First-principles data

theta-Fe$_3$C; r2SCAN+D3; formation energy from the elements 0.14 eV per atom; vs measured: formation enthalpy 25.1 kJ/mol (298 K)
hedenbergite (FeCaSi$_2$O$_6$); DFT (LDA) (remark: in its own antiferromagnetic order); magnetization M 0.00 Bohr magnetons per atom
ThO$_2$ [#225]; vdW-DF3-opt2; a-axis lattice constant 5.594 Å; vs measured: a = 5.601 Å (cubic)
rhombohedral Sb$_2$Te$_3$ [#166]; r2SCAN0; mean atomic volume 33.9 A^3/atom; vs measured: volume 31.24 Å³/atom (diffraction)
EuKGeS$_4$ [#4]; vdW-DF-cx; magnetization M 0.87 Bohr magnetons per atom
perovskite CrSmO$_3$; vdW-DF3-opt2 (remark: in its own antiferromagnetic order; 4f moments left out); magnetization M 0.00 Bohr magnetons per atom
monoclinic EuPO$_4$; r2SCAN+D3; spin contribution to the Eu magnetic moment 6.00 μ_B
alpha-Mn$_2$O$_3$ [#61]; LAK (remark: in its own antiferromagnetic order); magnetization M 0.00 Bohr magnetons per atom
B2 AgY; r2SCAN+rVV10; cohesive energy 4.07 eV per atom
alpha-WB [I41/amd]; PBE+D3; mean atomic volume 10.2 A^3/atom; vs measured: volume 10.27 Å³/atom (diffraction)
cubic Co$_3$O$_4$; PBE+U; mean atomic volume 9.7 A^3/atom; vs measured: volume 9.43 Å³/atom (301 K, diffraction)
hexagonal perovskite Ta$_4$Ba$_5$O$_{15}$; HSE06+D3; mean atomic volume 13.9 A^3/atom; vs measured: volume 14.23 Å³/atom (diffraction)
beta-YF$_3$; DFT-r2SCAN; mean atomic volume 12.0 A^3/atom; vs measured: volume 11.95 Å³/atom (diffraction)
lithium nitrate [R$\bar{3}$c, #167]; DFT-r2SCAN; a-axis lattice constant 4.676 Å; unit cell dimension c 14.959 Å; vs measured: a = 4.692, c = 15.22 Å
Cd3As2 [I41/acd]; PBE+D3; a-axis lattice constant 12.659 Å; unit cell dimension c 25.526 Å; vs measured: a = 12.633, c = 25.427 Å (100 K, diffraction)
alpha-V$_2$O$_5$ [#59]; optB88-vdW; computed min. direct gap 2.02 eV; vs measured: smallest direct gap 2.3 eV (powder, diffuse reflectance)
half-Heusler SnNiHf; DFT-PBEsol; mean atomic volume 18.3 A^3/atom; vs measured: volume 18.76 Å³/atom (diffraction)
wolframite-type WNiO$_4$; PBE0; electronic contribution to the dielectric constant 4.83
CsCl-type TlI [#221]; OFR2; ν$_{TO}$(Γ) 29.5 cm^-1; vs measured: zone-centre TO phonon 52 cm⁻¹ (CsCl type)
AsI$_3$ [#148], structure from r2SCAN with the rVV10 vdW correction; G₀W₀@r2SCAN; computed min. direct gap 3.18 eV
Ag3VO4 [C2/c]; r2SCAN+D4; mean atomic volume 14.2 A^3/atom; vs measured: volume 14.55 Å³/atom (153 K, diffraction)
C14 HfAl2 [P63/mmc]; DFT-r2SCAN; a-axis lattice constant 5.226 Å; unit cell dimension c 8.641 Å; vs measured: a = 5.241, c = 8.674 Å (powder X-ray diffraction)
B20 CoSi; vdW-DF3-opt2; formation energy from the elements -0.61 eV per atom; vs measured: formation enthalpy -100.4 kJ/mol (298 K)
perovskite KMgF3 [Pm-3m]; B3LYP; static dielectric constant 6.8; vs measured: static permittivity 5.98
Heusler GaVCo$_2$; DFT-PBE; a-axis lattice constant 5.762 Å; vs measured: a = 5.782 Å (diffraction)
IrS$_2$ [#62]; HSE06+D3; a-axis lattice constant 19.497 Å; b 3.538 Å; unit cell dimension c 5.554 Å; vs measured: a = 19.791, b = 3.567, c = 5.624 Å (diffraction, on the paper's own axes)
X2 phase Y$_2$SiO$_5$; DFT-HSE06; computed band-gap energy 6.48 eV; vs measured: optical gap 6.69 eV (8 K)
YAg2 [I4/mmm]; DFT-PBEsol; unit cell dimension c 9.114 Å; vs measured: a = 3.701, c = 9.201 Å (MoSi2 type)
rhombohedral B$_4$C; revTPSS; isotropic shear modulus 173 GPa; Young's modulus (isotropic average) 414 GPa; Poisson's ratio of a randomly oriented polycrystal 0.201; C$_{11}$ 501 GPa; C$_{12}$ 122 GPa; C$_{13}$ 75.8 GPa; vs measured: shear modulus 185 GPa (rhombohedral), Young's modulus 445 GPa (298 K, average of two sources), Poisson's ratio 0.17 (ceramic, hot pressed)
monazite-type SrSeO$_4$; DFT (LDA); mean atomic volume 13.7 A^3/atom; vs measured: volume 14.52 Å³/atom (diffraction)
V [Im-3m]; vdW-DF3-opt2; bulk modulus 191 GPa; vs measured: bulk modulus 161.9 GPa (bcc)
PbAlO(BO3) [Pnma]; rev-vdW-DF2; formation energy from the elements -2.46 eV per atom